- trigonal HgZn3S3Te in No. 156, Se incorporated on the S sublattice (next to 3 Hg and 1 Zn), site fraction 1/12: r2SCAN+D3(BJ) calculated widest gap near the Fermi level 0.273 eV, calculated gap between filled and empty levels 0.273 eV
- Ca2BiTaO6 in R-3, neutral O vacancy, 30-atom cell: HSE06 hybrid DFT (remark: doubtful: the cells may differ in a second way, such as a distortion that only some of them made, so their differences needn't come from the stated change) calculated widest gap near the Fermi level 1.886 eV, calculated gap between filled and empty levels 1.886 eV
- trigonal Ba3SrNb2O9 in No. 164, Hf incorporated on the Nb sublattice, site fraction 1/4: HSE06 hybrid DFT calculated widest gap near the Fermi level 3.507 eV, calculated gap between filled and empty levels 0.000 eV, net spin moment of the cell 1 μB, largest spin moment on one atom 0.301 μB
- monoclinic Ga6As5Sb in No. 6, neutral vacant Ga site (site 6 of 6), cell size N_atoms = 48: HSE06 hybrid DFT calculated widest gap near the Fermi level 0.752 eV, calculated gap between filled and empty levels 0.000 eV
- NaLaHf2O6 in Imm2: DD-PBE0 calculated widest gap near the Fermi level 6.302 eV, calculated gap between filled and empty levels 6.302 eV
- Ba5B4O10F2 in C2/c, Si substituting for B (site 2 of 2), 1 in 8: r2SCAN+D3(BJ)-ATM calculated widest gap near the Fermi level 2.050 eV, calculated gap between filled and empty levels 2.050 eV
- In3Al2P2As3 in Imm2, neutral As-on-Al antisite (next to 4 As), 30-atom cell: DD-RSH-CAM calculated widest gap near the Fermi level 0.579 eV, calculated gap between filled and empty levels 0.579 eV
- tetragonal ScGeTaO6 in No. 102, Ca incorporated on the Sc sublattice, site fraction 1/4: HSE06 hybrid DFT calculated widest gap near the Fermi level 3.949 eV, calculated gap between filled and empty levels 0.000 eV
- Ge7S3Se4 in Cm, neutral Se-on-S antisite (site 1 of 3), 42-atom cell: HISS calculated widest gap near the Fermi level 0.542 eV, calculated gap between filled and empty levels 0.542 eV
- 1T-platinum(IV) sulfide, Si incorporated on the S sublattice, site fraction 1/18: DD-r2SCANH calculated widest gap near the Fermi level 0.257 eV, calculated gap between filled and empty levels 0.257 eV [measured: undoped PtS2 (P-3m1): band gap 0.95 eV (layer-type structure)]
- SnZnSe2 in Pmmn, neutral O interstitial, 32-atom cell: HSE06 hybrid DFT (remark: doubtful: a hybrid seldom loses a moment, so this one has probably kept a false state from its start) calculated widest gap near the Fermi level 0.660 eV, net spin moment of the cell 0.000 μB, largest spin moment on one atom 0.000 μB
- monoclinic Ga2Al2BAs5 in No. 8, neutral Al-on-As antisite (site 4 of 5), cell size N_atoms = 30: mTASK calculated widest gap near the Fermi level 0.492 eV, calculated gap between filled and empty levels 0.000 eV
- monoclinic Ga15Al9Se12P2S10 in No. 8, two dopants in close proximity: M06-SX calculated widest gap near the Fermi level 1.551 eV, calculated gap between filled and empty levels 1.551 eV
- cubic YCu4In in No. 216: r2SCAN0 calculated widest gap near the Fermi level 0.636 eV, calculated gap between filled and empty levels 0.636 eV
- tetragonal CaTaNO2 in No. 140, neutral Ca-on-Ta antisite, cell size N_atoms = 40: r2SCAN-L calculated widest gap near the Fermi level 1.957 eV, calculated gap between filled and empty levels 0.000 eV [measured: undoped CaTaNO2 (perovskite, Pnma): band gap 2.4 eV]
- cubic SrSnF6 in No. 225, In incorporated on the Sn sublattice, site fraction 1/4: vdW-DF2 calculated widest gap near the Fermi level 5.435 eV, calculated gap between filled and empty levels 0.000 eV
- Hf2Ti2SnS10, two-dimensional structure: HISS calculated widest gap near the Fermi level 1.900 eV, calculated gap between filled and empty levels 1.900 eV
- orthorhombic V2O5 (vanadium(V) oxide) in No. 43, neutral vacant O site (site 3 of 3), cell size N_atoms = 28: HSE06 hybrid DFT (remark: doubtful: it relaxed to a cell whose proportions differ from the given one's by over 8%) calculated widest gap near the Fermi level 2.070 eV, calculated gap between filled and empty levels 2.070 eV, net spin moment of the cell 2 μB, largest spin moment on one atom 0.791 μB [measured: undoped V2O5 (Pmmn): band gap 2.4 eV]
- triclinic NaHg5S6 in No. 1, two dopants in close proximity: MS-PBEl calculated widest gap near the Fermi level 1.045 eV, calculated gap between filled and empty levels 0.095 eV
- Pb2Sn4Se5Te in P3m1, neutral Se vacancy (site 4 of 5), 36-atom cell: HSE06 hybrid DFT (remark: doubtful: the cells may differ in a second way, such as a distortion that only some of them made, so their differences needn't come from the stated change) calculated widest gap near the Fermi level 0.422 eV, calculated gap between filled and empty levels 0.422 eV
- triclinic Ga4Al4NP7 in No. 1, Pb incorporated on the Ga sublattice (site 3 of 4), site fraction 1/8: HSE06 hybrid DFT (remark: doubtful) calculated widest gap near the Fermi level 0.696 eV, net spin moment of the cell 0.500 μB, largest spin moment on one atom 0.135 μB
- H2MoO3Cl2 in Pmn21, Ta substituting for Mo, 1 in 4: HSE06 hybrid DFT (remark: doubtful) calculated widest gap near the Fermi level 1.904 eV
- monoclinic Sr2CaPbTe4 in No. 10, neutral vacant Te site (next to 1 Ca, 2 Pb and 3 Sr), cell size N_atoms = 32: DFT (PBEsol) (remark: doubtful) calculated widest gap near the Fermi level 0.842 eV
- Hf2Zr2VS10 in C2/m, Ga substituting for Zr, 1 in 4: HSE06+D3(BJ) calculated widest gap near the Fermi level 1.558 eV, calculated gap between filled and empty levels 1.558 eV, net spin moment of the cell 1 μB, largest spin moment on one atom 1.053 μB
- tetragonal K5CoSeO2 in No. 123, neutral vacant Se site, cell size N_atoms = 36: r2SCAN50 (remark: doubtful) calculated widest gap near the Fermi level 1.631 eV
- orthorhombic In2GaBAs4 in No. 25, C incorporated on the As sublattice (next to 2 B), site fraction 1/16: HSE06 hybrid DFT calculated widest gap near the Fermi level 0.214 eV, calculated gap between filled and empty levels 0.000 eV
- orthorhombic NaAgO in No. 67, neutral vacant Na site, cell size N_atoms = 24: DFT (PBEsol) calculated widest gap near the Fermi level 1.046 eV, calculated gap between filled and empty levels 0.000 eV
- orthorhombic CdZnGeO4 in No. 63: TASK calculated widest gap near the Fermi level 2.961 eV, calculated gap between filled and empty levels 2.961 eV
- rhombohedral Ba3SeF3 in No. 148, Sb incorporated on the Se sublattice, site fraction 1/4: CAM-B3LYP (remark: doubtful) calculated widest gap near the Fermi level 2.633 eV
- rhombohedral MgHg3SeTe3 in No. 160, S incorporated on the Te sublattice (next to 1 Hg and 3 Mg), site fraction 1/12: HISS calculated widest gap near the Fermi level 0.394 eV, calculated gap between filled and empty levels 0.394 eV
- GeSiO4 in P-421m, neutral Si vacancy, 24-atom cell: HSEsol calculated widest gap near the Fermi level 2.901 eV, net spin moment of the cell 4 μB, largest spin moment on one atom 0.656 μB
- ilmenite nickel(II) titanate in No. 148: HSE06 hybrid DFT calculated widest gap near the Fermi level 3.911 eV, calculated gap between filled and empty levels 3.911 eV, largest spin moment on one atom 1.713 μB [measured: ordered moment 2.25 μB (powder, for Ni, neutron diffraction)]